Computed values

Crystal & Space group & Functional & Average volume per atom [Å³ per atom] & measured \\
\hline
cubic K$_{2}$CsP & Fm-3m & r²SCAN+rVV10 & 32.5 & - \\
cubic Mg$_{49}$Ge$_{17}$Bi$_{6}$Sb$_{4}$ & F-43m & r2SCAN meta-GGA & 24.3 & - \\
hexagonal AgPd$_{2}$Co & P-6m2 & r2SCAN meta-GGA & 14.7 & - \\
trigonal Bi$_{3}$LuO$_{6}$ & P31c & r2SCAN meta-GGA & 15.1 & - \\
Y3Pd7Au2 & Cmmm & r²SCAN+rVV10 & 17.3 & - \\
GaAl3As4 & P3m1 & r2SCAN meta-GGA & 22.9 & - \\
Sr$_4$Dy$_2$NiAl$_2$O$_{11}$ & C2/m, monoclinic & r2SCAN meta-GGA & 12.5 & - \\
rhombohedral Hf$_{4}$Y$_{2}$NaC$_{2}$N$_{5}$ & R-3m & GGA-PBEsol & 12.9 & - \\
monoclinic VMnS$_{3}$ & P2$_{1}$/m & r2SCAN meta-GGA & 17.6 & - \\
rhombohedral InAu$_{3}$Ag$_{2}$ & R32 & r2SCAN meta-GGA & 18.0 & - \\
CuPS & P61 & r²SCAN+rVV10 & 17.0 & - \\
monoclinic AgP$_{2}$ & P2$_{1}$/c & r2SCAN meta-GGA & 18.9 & volume 18.76 Å³/atom (diffraction) \\
rhombohedral Mo$_{3}$MgTe$_{4}$I$_{4}$ & R3m & r²SCAN+rVV10 & 29.5 & - \\
cubic Ru$_{2}$RbO$_{6}$ & Fd-3m & r2SCAN meta-GGA & 14.2 & - \\
PbCO3 & R3m & rev-vdW-DF2 & 13.2 & PbCO3 (Pnma): volume 13.50 Å³/atom (diffraction) \\
In3GaP4 & I-42m & HSE06 hybrid DFT & 24.2 & - \\